Q: What does AM05 give for the (110) surface of In₂Ag₃Au₈ (Cmmm, No. 65) (d_slab = 21.0 Å)?
A: The density of states within about 0.2 eV of the Fermi energy is 0.288 states/eV per atom.

Task: estimate the AM05 result for a neutral Ti antisite on the Ga site (TiGa) in GaZnTiHf (I4̄m2, No. 119) (32-atom supercell, referenced to the pure elements) (remark: doubtful: it includes the strain energy of another functional's geometry).
Answer: formation energy 1.43 eV

Task: estimate the HSE result for ZnTiMg (P4/nmm, No. 129).
Answer: density of states within about 0.2 eV of the Fermi energy 0.470 states/eV per atom

Task: estimate the LDA result for Hg₂AgBSe₄ (I4̄, No. 82).
Answer: volume per atom 22.8 Å³ per atom

Task: estimate the r²SCAN result for PtNiAl3 (P21/m).
Answer: a 5.052 Å, b lattice parameter 4.116 Å, cell length c 7.106 Å, mass per unit volume 7.523 g/cm3, mean NN distance 2.443 Å and angle β between the conventional lattice vectors a and c 90.08 degrees

Q: What does HSE give for ZrSi2C3 (Cm)?
A: The Hill shear modulus is 70.11 GPa, the Hill-averaged Young's modulus is 187.7 GPa, the ν_VRH is 0.338, the longitudinal sound velocity v_l (polycrystalline) is 8.253 km s⁻¹, the aggregate shear-wave velocity V_S is 4.079 km s⁻¹ and the Debye temperature derived from elastic moduli is 594.7 K.

Task: estimate the AM05 result for TaCo2Al (Fm-3m).
Answer: density of states within about 0.4 eV of the Fermi energy 0.629 states/eV per atom, spin polarization near the Fermi level -4.07 % and largest local spin magnetic moment μ_spin 0.916 Bohr magnetons
In experiments on it, the ordered moment is 0.75 μB (for Co).

Task: estimate the LDA result for the (0001) surface of CdSb₂ (P3̄m1, No. 164) (d_slab = 11.0 Å).
Answer: density of states within about 0.2 eV of the Fermi energy 0.698 states/eV per atom

Q: What does HSE give for Ti2ZnSn (P4/mmm)?
A: The density of states within about 0.4 eV of the Fermi energy is 0.515 states/eV per atom.

Task: estimate the GGA-PBEsol result for the (100) surface of SrSeO₃ (Pnma, No. 62) (d_slab = 12.5 Å).
Answer: surface energy 0.29 J/m^2

Task: estimate the r²SCAN result for Ta9Mo (C2/m).
Answer: Ta–neighbour distance averaged over the 8 closest atoms 2.850 Å

Task: estimate the LDA result for a neutral Al vacancy (next to 4 P) in Al3B2P3As2 (R3m) (70-atom cell) (remark: doubtful).
Answer: cell spin magnetic moment 0.498 Bohr magnetons and largest local spin magnetic moment μ_spin 0.098 Bohr magnetons